Simulation summary

La2ZnTiO6 [R-3], -1% biaxial strain in the (0001) plane; DFT (PBEsol); cell volume per atom 12.0 A^3/atom [observed: unstrained La2ZnTiO6 (P21/c): volume = 12.33 Å³/atom (diffraction)]
tetragonal Mg-Au-Ag compound Mg$_{6}$AuAg [P4/mmm], P4/mmm-ordered, unlike-pair fraction 67%; EAM (force field); cell volume per atom 20.8 A^3/atom
monoclinic ordered Zn$_{0.75}$Hg$_{0.25}$S$_{0.5}$Se$_{0.5}$ [Cm]; DFT (PBE); cell volume per atom 23.5 A^3/atom
hexagonal tungsten molybdenum nitride (WMo$_{2}$N$_{3}$) [P$\bar{6}$m2]; r2SCAN meta-GGA; cell volume per atom 10.0 A^3/atom
4H-SnS$_{2}$, biaxial ε$_{∥}$ = +1.6%, (0001) plane; CHGNet 0.3.0+D3(BJ) (machine-learned potential); cell volume per atom 22.7 A^3/atom
monoclinic yttrium scandium aluminum nitride (YSc$_{2}$Al$_{3}$N$_{6}$) [C2/m]; PET-OMAD-S (machine-learned potential); cell volume per atom 10.4 A^3/atom
rutile WO$_{2}$ [P4$_{2}$/mnm]; DFT-LDA; cell volume per atom 10.7 A^3/atom [observed: WO2 (P21/c): volume = 11.09 Å³/atom (diffraction)]
orthorhombic ordered Ge$_{0.5}$Si$_{0.5}$O$_{2}$ [C222$_{1}$], biaxial ε$_{∥}$ = +3%, (001) plane; MACE-MPA-0 (machine-learned potential); cell volume per atom 16.6 A^3/atom
orthorhombic ordered Hf$_{0.5}$Ti$_{0.5}$Ge [Pmma], biaxial ε$_{∥}$ = +1%, (001) plane; DFT (PBEsol); cell volume per atom 17.1 A^3/atom
orthorhombic magnesium aluminum hafnium oxide (MgAl$_{2}$HfO$_{6}$) [Imm2]; MACE-MPA-0 (machine-learned potential); cell volume per atom 9.8 A^3/atom
cubic barium titanium tin oxide (Ba$_{2}$TiSnO$_{6}$) [Fm$\bar{3}$m], under an applied pressure of 4 GPa; optB88-vdW; cell volume per atom 13.5 A^3/atom
cubic lead niobium oxide (Pb$_{2}$Nb$_{2}$O$_{7}$) [Fd$\bar{3}$m], biaxial ε$_{∥}$ = -2.4%, (001) plane; DFT (PBEsol); cell volume per atom 13.5 A^3/atom
monoclinic potassium chromium titanium fluoride (KCr$_{2}$TiF$_{11}$) [C2/m]; PBE+U; cell volume per atom 14.8 A^3/atom
monoclinic lithium chromium nickel oxide (Li$_{5}$Cr$_{2}$Ni$_{5}$O$_{12}$) [C2]; PBE+U; cell volume per atom 8.9 A^3/atom
trigonal ordered WS$_{0.5}$Se$_{1.5}$ [P3m1]; GFN1-xTB (tight binding); cell volume per atom 18.3 A^3/atom
orthorhombic gold tin antimonide (AuSn$_{8}$Sb) [C222], biaxial ε$_{∥}$ = +1.5%, (001) plane; PET-OMAD-S (machine-learned potential); cell volume per atom 26.8 A^3/atom